DFT results

Task: estimate the DFT (r2SCAN) result for Hf2S3 [C2/m].
Answer: volume 19.8 Å³ per atom

Q: What does DFT (r2SCAN) give for In₂GeSe [P-4m2, #115]?
A: The density is 5.34 g/cm³, the energy above competing phases is 13 meV/atom and the cohesive energy is 3.13 eV/atom.

Q: What does DFT (r2SCAN) give for a Sr₂La₂O₅(110) slab [Cmce, #64]?
A: The ionization potential is 4.42 eV.

Task: estimate the DFT (r2SCAN) result for YMn₄Al₈ [I4/mmm, #139].
Answer: volume 15.5 Å³ per atom

Q: What does DFT (r2SCAN) give for Mn₇C₃ [Pnma, #62]?
A: The volume is 10.2 Å³ per atom.
When it is measured, the volume is 9.47 Å³/atom (diffraction).

Q: What does hybrid DFT (HSE06) give for Ag₂HgGeSe₄ [P1, #1]?
A: The calculated band gap is 1.18 eV.

Q: What does DFT (r2SCAN) give for the (102) surface of Zr2CuGe4 [Amm2]?
A: The surface energy is 0.62 J/m².

Task: estimate the DFT (r2SCAN) result for the (10-10) surface of TaAg2 [P6/mmm].
Answer: work function 4.93 eV

Q: What does DFT (r2SCAN) give for a Hf₃CuSi₃(001) slab [C2/m, #12]?
A: The work function is 4.83 eV.

Q: What does DFT (r2SCAN) give for the (210) surface of FeB-type MnB [Pnma]?
A: The work function is 4.89 eV.

Q: What does r2SCAN+D4 give for C₁₃H₉N₅Cl₂ [P-1, #2]?
A: The bulk modulus is 10 GPa.

Q: What does hybrid DFT (HSE06) give for KEu₂Cl₇ [P2₁/c, #14] (remark: the magnetic order is undecided)?
A: The net moment is 1.20 μB per atom.

Q: What does DFT (PBEsol) give for Sc₆FeAs₂ [P-62m, #189]?
A: The shear modulus is 51 GPa and the Young's modulus is 129 GPa.

Task: estimate the DFT (r2SCAN) result for Ta3Mo2Os [P-3m1].
Answer: energy of formation -0.38 eV per atom

Task: estimate the DFT (r2SCAN) result for ZrTiCo [Imma, #74].
Answer: density 6.80 g/cm³, energy above competing phases 62 meV/atom, cohesive energy 5.24 eV/atom and states at Fermi level 0.71 per eV per atom

Q: What does AFQMC on cohesion (against r2SCAN+rVV10) give for KInO₂ [R-3m, #166]?
A: The correction by AFQMC to the cohesive energy is -0.10 eV per atom.